DFT results

half-Heusler zirconium nickel stannide, r2SCAN-optimized structure by an optimally tuned hybrid with spin-orbit coupling → calculated band-gap energy 0.64 eV [expt.: band gap = 0.46 eV (activation of high-temperature resistivity)]